With DFT-PBEsol, we obtain for Au3AgPd4V4 (C2) (remark: doubtful) a volume per atom of 14.6 A^3/atom.
Calculations on the (010) surface of PbCsAs (R3m) (film thickness 10.9 Å) with DFT-HSE06 yield an electron affinity (EA) of 2.25 eV.
Calculations on Mg3Zn18S9PTe11 (Cm) with DFT-r2SCAN yield a cell parameter a of 17.99 Å, a b-axis lattice constant of 12.20 Å and a lattice parameter c of 10.11 Å.
With DFT-r2SCAN, we obtain for ReFe9Ge8 (P-62m) (large pair separation) (remark: doubtful) a defect pairing energy (negative when pairing is favourable) of 0.364 eV.
Calculations on neutral antisite S on the Hg sublattice (S_Hg) in Hg2Cd4S5Te (C222) (supercell size: 24 atoms) with DFT-r2SCAN yield an average outward movement of the atoms coordinating the defect site of 0.048 Å and a displacement d_max of the most displaced host atom of 0.909 Å.
Calculations on Sn-site In (In_Sn) in SnHgAs2 (I-42d) (on 1 of 8 sublattice sites) with DFT-r2SCAN yield a cell parameter a of 6.117 Å, a lattice parameter c of 12.17 Å, a mean distance between the dopant and its 4 nearest neighbours of 2.638 Å and a ΔV_atom/V_atom of -0.233 %.
With HISS, we obtain for the (110) surface of baddeleyite (zirconia) (film thickness 3.6 Å) an IP of 8.12 eV.
With HISS, we obtain for the (0001) surface of NiFe3 (R-3m) (film thickness 6.5 Å) a mean density of states in a window of roughly ±0.2 eV centred on EF of 0.178 states/eV per atom, a spin polarization around the Fermi energy of 7.43 % and a maximum spin magnetic moment on a single atom of 3.272 Bohr magnetons.
With r2SCAN+rVV10, we obtain for Al-site Sc (Sc_Al) in chalcopyrite silver aluminum selenide (on 1 of 10 sublattice sites) a computed maximum bandgap in the neighbourhood of the Fermi energy of 1.863 eV and a computed energy of the lowest unoccupied state relative to the highest occupied state of 1.863 eV. In experiments on undoped AgAlSe2 (I-42d), the band gap is 2.55 eV.
With TASK, we obtain for the (110) surface of chalcopyrite BeGeAs2 (film thickness 11.4 Å) an electron affinity (EA) of 4.46 eV.
With MACE-MPA-0 (machine-learned potential), we obtain for the neutral Si vacancy (V_Si) (site 2 of 2) in SnSi6C7 (R3) (28 atoms per supercell, pure elements as reference) a formation energy E_f of 5.79 eV.
With r2SCAN+rVV10, we obtain for a neutral H interstitial in Cs3SO4F (P-43m) (36-atom cell, from the pure elements) (remark: doubtful: it includes the strain energy of another functional's geometry) a formation energy E_f of 2.43 eV.
Calculations on vanadium-site Ti (Ti_V) in Mo2VS4 (P-1) (on 1 of 4 sublattice sites) with DFT-PBEsol yield a substitution energy E_sub of -0.89 eV.
With sX-LDA, we obtain for the (100) surface of In2Al3Sb5 (Imm2) (8.9 Å film) a computed minimum direct energy gap of 1.181 eV.
Calculations on the (110) surface of Al4Ir5W (P4/mmm) (film thickness 4.1 Å) with PET-OMat-S (machine-learned potential) yield an E_surf of 2.29 J/m2.
Calculations on the neutral Se vacancy (V_Se) (site 3 of 6) in W3TaS2Se6 (Pm) (supercell size: 24 atoms) with rVV10 (remark: doubtful: the average over energy may be far from the value at the Fermi level itself, and can even change the other way) yield a mean density of states in a window of roughly ±0.4 eV centred on EF of 0.189 states/eV per atom.